DFT results

Q: What does r2SCAN meta-GGA give for neutral Nb on the Ta site (NbTa) (next to 6 Mo, 2 Nb and 6 Ta) in orthorhombic Ta4NbMo3 [Pmmm, No. 47] (32-atom cell, from the pure elements)?
A: The E_form is 0.08 eV.

Q: What does SevenNet-0 (machine-learned potential) give for monoclinic Sr4Hf2Ti2O11 [Pm, No. 6]?
A: The volume per atom is 13.8 Å3/atom.

Task: estimate the DFT (PBEsol) result for the (11-20) surface of Pt3Ni5 [R3m] (4.0 Å film).
Answer: density of states within about 0.2 eV of the Fermi energy 1.762 states/eV per atom, spin polarization ratio near the Fermi energy -71.06 % and maximum site-projected spin moment 0.956 μB

Q: What does r2SCAN meta-GGA give for Ir-site Sb (Sb_Ir) in A15 V3Ir (1 in 8)?
A: The energy of substitution is 1.88 eV.

Task: estimate the DFT-LDA result for Hf2Ti4In2C [I4/mmm].
Answer: density of states within about 0.2 eV of the Fermi energy 1.113 states/eV per atom

Task: estimate the HSE06 hybrid DFT result for the (010) surface plane of monoclinic CoCu5Al4 [C2/m, No. 12] (4.0 Å film) (remark: doubtful).
Answer: density of states within about 0.2 eV of the Fermi energy 0.383 states/eV per atom

Task: estimate the PET-OMat-S (machine-learned potential) result for cubic AgAl [Fd-3m, No. 227].
Answer: volume per atom 16.8 Å3/atom
In the lab, AgAl (R-3m) shows a volume of 17.18 Å³/atom (diffraction).

Task: estimate the DFT (PBEsol) result for a neutral W vacancy defect (VW) in tetragonal WCo2Pt [I-4m2, No. 119] (36-atom cell, from the pure elements).
Answer: E_form 2.36 eV

Task: estimate the r2SCAN+D3(BJ) result for tetragonal CaZn2Al2 [P4/nmm, No. 129] (remark: doubtful).
Answer: density of states within about 0.2 eV of the Fermi energy 0.304 states/eV per atom

Q: What does MACE-MPA-0 (machine-learned potential) give for tetragonal Ca6ZnGa [I4/mmm, No. 139]?
A: The volume per atom is 33.3 Å3/atom.

Q: What does r2SCAN+rVV10 give for Sn-site Ga (GaSn) in tetragonal CdSnS2 [P4/mmm, No. 123] (1 in 8)?
A: The cell parameter a is 3.939 angstrom, the unit-cell edge length c is 5.551 angstrom, the ⟨d⟩ from the doped site to its 6 NNs is 2.714 angstrom and the relative variation of the volume per atom is -1.854 %.

Q: What does DFT-LDA give for the (010) surface of BiAlTe3 [P21/m] (16.6 Å film) (remark: doubtful: it includes the strain energy of another functional's geometry)?
A: The surface energy is 0.24 J m-2.

Task: estimate the r2SCAN+D4 result for the (001) surface plane of orthorhombic BaZnCl4 [Pbcn, No. 60] (3.4 Å film).
Answer: ionization potential 7.60 eV

Task: estimate the r2SCAN meta-GGA result for the (001) surface plane of orthorhombic ScCu2Si [Cmcm, No. 63] (12.6 Å film).
Answer: density of states within about 0.2 eV of the Fermi energy 0.284 states/eV per atom

Task: estimate the HSE06 hybrid DFT result for a neutral O vacancy defect (VO) (site 1 of 3) in keatite (SiO2) (36-atom cell).
Answer: computed largest Eg near the Fermi energy 6.894 eV and computed HOMO-LUMO gap 6.894 eV
When undoped SiO2 (phase not stated) is measured, the band gap is 9.0 eV (300 K).

Q: What does r2SCAN meta-GGA give for the (11-20) surface plane of rhombohedral Ga4AlN2As3 [R3m, No. 160] (5.5 Å film) (remark: doubtful: it includes the strain energy of another functional's geometry)?
A: The surface energy is 0.48 J m-2.